optB88-vdW run on YWN3 in Cmcm, neutral W interstitial, 30-atom cell finished: computed maximum gap around the Fermi energy = 0.600 eV, computed ε(lowest unoccupied) − ε(highest occupied) = 0.390 eV
DD-r2SCANH run on CsYIn2Br6 in R3, Cl substituting for Br (site 1 of 2), 1 in 18 finished: computed maximum gap around the Fermi energy = 4.612 eV, computed ε(lowest unoccupied) − ε(highest occupied) = 4.612 eV
LDA run on Ga2 Si1 Te1 in I-42d, Si-site Ge (Ge_Si), 1 in 8 finished: computed maximum gap around the Fermi energy = 0.636 eV, computed ε(lowest unoccupied) − ε(highest occupied) = 0.636 eV
HSE06 run on ordered RbSbS0.5Se1.5 in P1 finished: computed maximum gap around the Fermi energy = 2.222 eV, computed ε(lowest unoccupied) − ε(highest occupied) = 2.222 eV
PBEsol run on Hg1 Te3 Zn2 in Pm, neutral Zn vacancy defect (Vac_Zn) (site 4 of 4), 24-atom cell finished: computed maximum gap around the Fermi energy = 0.472 eV, computed ε(lowest unoccupied) − ε(highest occupied) = 0.000 eV
AM05 run on Ge1 I3 In1 in Cmcm, In-site Pb (Pb_In), 1 in 6 finished: computed maximum gap around the Fermi energy = 1.482 eV, computed ε(lowest unoccupied) − ε(highest occupied) = 0.000 eV
HSE06 run on β-HfMo2O8 in C2/c finished: computed maximum gap around the Fermi energy = 4.484 eV, computed ε(lowest unoccupied) − ε(highest occupied) = 4.484 eV
HSE06 run on Ca1 H6 N3 Rb1 in C2/c, neutral H vacancy defect (Vac_H) (site 2 of 3), 44-atom cell (remark: doubtful) finished: computed maximum gap around the Fermi energy = 2.521 eV
DD-RSH-CAM run on HPb2PF10 in P-1 finished: computed maximum gap around the Fermi energy = 9.369 eV, computed ε(lowest unoccupied) − ε(highest occupied) = 9.369 eV
GW (G₀W₀@r2SCAN) run on ordered Mg0.375Cd0.375Zn0.25O in C2/m finished: computed maximum gap around the Fermi energy = 2.734 eV, computed ε(lowest unoccupied) − ε(highest occupied) = 2.734 eV
HSEsol run on Hg1 S1 Se2 Zn2 in Cm finished: computed maximum gap around the Fermi energy = 1.310 eV, computed ε(lowest unoccupied) − ε(highest occupied) = 1.310 eV
r2SCAN run on O1 Rb2 S2 Zn2 in C2/m, neutral interstitial S (S_i), 28-atom cell finished: computed maximum gap around the Fermi energy = 2.034 eV, computed ε(lowest unoccupied) − ε(highest occupied) = 2.034 eV
HSE06 run on Cd2SnO4 in Pbam finished: computed maximum gap around the Fermi energy = 2.053 eV, computed ε(lowest unoccupied) − ε(highest occupied) = 2.053 eV
HSE06 run on Li2 Mn1 O6 Te1 in C2, neutral H interstitial defect (H_i), 30-atom cell finished: computed maximum gap around the Fermi energy = 3.147 eV, computed ε(lowest unoccupied) − ε(highest occupied) = 3.147 eV, total magnetic moment per cell = 10 μB, maximum site-projected spin moment = 3.439 μB
HSE06 run on Cd5 Mg1 Te6 in P2, neutral Cd antisite on the Te site (Cd_Te) (next to 4 Cd), 24-atom cell finished: computed maximum gap around the Fermi energy = 0.295 eV, computed ε(lowest unoccupied) − ε(highest occupied) = 0.295 eV
MGGAC run on CsCO3 in R-3c, neutral O vacancy, 40-atom cell finished: computed maximum gap around the Fermi energy = 4.319 eV, computed ε(lowest unoccupied) − ε(highest occupied) = 0.000 eV
r2SCAN+D3(BJ)-ATM run on K1 Lu1 O8 W2 in C2/c, neutral Lu vacancy defect (Vac_Lu), 48-atom cell finished: computed maximum gap around the Fermi energy = 2.451 eV, computed ε(lowest unoccupied) − ε(highest occupied) = 0.000 eV
HSE06 run on Ca6 F1 N1 Sn2 in Fm-3m finished: computed maximum gap around the Fermi energy = 0.611 eV, computed ε(lowest unoccupied) − ε(highest occupied) = 0.611 eV
HSE06 run on rhombohedral LaAlO3 in R-3c, Sc substituting for La, 1 in 8 finished: computed maximum gap around the Fermi energy = 5.609 eV, computed ε(lowest unoccupied) − ε(highest occupied) = 5.609 eV; vs expt.: undoped LaAlO3 (R-3c): band gap 5.6 eV (single crystal, optical measurement)
PBEsol run on Ba2 Ni1 O6 U1 in Fm-3m, neutral U vacancy defect (Vac_U), 40-atom cell (remark: doubtful: the moment doesn't fit the electron count, so bands are partly filled on this k-mesh) finished: computed maximum gap around the Fermi energy = 0.392 eV, computed ε(lowest unoccupied) − ε(highest occupied) = 0.000 eV
r2SCAN+D3(BJ)-ATM run on Ge1 Hf2 O8 Ti1 in P2, neutral Ge antisite on the Hf site (Ge_Hf) (site 2 of 2), 36-atom cell finished: computed maximum gap around the Fermi energy = 3.406 eV, computed ε(lowest unoccupied) − ε(highest occupied) = 3.406 eV
r2SCAN+D3(BJ)+SOC run on S2 Se4 Sn2 Ti1 in Cm, Se-site P (P_Se) (site 1 of 4), 1 in 12 finished: computed maximum gap around the Fermi energy = 0.290 eV, computed ε(lowest unoccupied) − ε(highest occupied) = 0.000 eV
TASK run on Cr1 P1 Se4 in P-1 finished: computed maximum gap around the Fermi energy = 0.621 eV, computed ε(lowest unoccupied) − ε(highest occupied) = 0.621 eV
DD-r2SCANH run on chalcopyrite AgInTe2 finished: computed maximum gap around the Fermi energy = 1.110 eV, computed ε(lowest unoccupied) − ε(highest occupied) = 1.110 eV; vs expt.: band gap 0.95 eV (chalcopyrite)
DD-PBE0 run on Co2S25 in P1, far pair finished: computed maximum gap around the Fermi energy = 0.679 eV, computed ε(lowest unoccupied) − ε(highest occupied) = 0.679 eV, total magnetic moment per cell = 2 μB, maximum site-projected spin moment = 1.598 μB
HSE06 run on Al1 Cl6 Fr2 K1 in Fm-3m, K-site Na (Na_K), 1 in 4 finished: computed maximum gap around the Fermi energy = 5.853 eV, computed ε(lowest unoccupied) − ε(highest occupied) = 5.853 eV
HSE06 run on tetragonal zircon BiVO4 in I4_1/amd, vanadium-site Co (Co_V), 1 in 6 (remark: doubtful) finished: computed maximum gap around the Fermi energy = 1.049 eV
evGW@r2SCAN run on O2 Si1 in P6_322 finished: computed maximum gap around the Fermi energy = 9.578 eV, computed ε(lowest unoccupied) − ε(highest occupied) = 9.578 eV; vs expt.: O2 Si1 (amorphous): band gap 9.3 eV (photoconductivity)
HSE12s run on MoO3-II in P2_1/m, Mo-site Ga (Ga_Mo), 1 in 8 finished: computed maximum gap around the Fermi energy = 3.321 eV, computed ε(lowest unoccupied) − ε(highest occupied) = 3.321 eV, total magnetic moment per cell = 1 μB, maximum site-projected spin moment = 0.383 μB; vs expt.: undoped MoO3 (orthorhombic alpha-MoO3, Pnma): band gap 3.2 eV
HSE06 run on Al3 As2 P1 in I-4m2, neutral interstitial P (P_i), 30-atom cell finished: computed maximum gap around the Fermi energy = 0.676 eV, computed ε(lowest unoccupied) − ε(highest occupied) = 0.477 eV, total magnetic moment per cell = 1 μB, maximum site-projected spin moment = 0.207 μB
PBEsol run on Gd1 S2 Tl1 in R-3m, S-site P (P_S), 12.5% P finished: computed maximum gap around the Fermi energy = 0.311 eV, computed ε(lowest unoccupied) − ε(highest occupied) = 0.000 eV
HSE06 run on rhombohedral BaTiO3 finished: computed maximum gap around the Fermi energy = 3.796 eV, computed ε(lowest unoccupied) − ε(highest occupied) = 3.796 eV; vs expt.: BaTiO3 (P4mm): band gap 3.3 eV (n-type)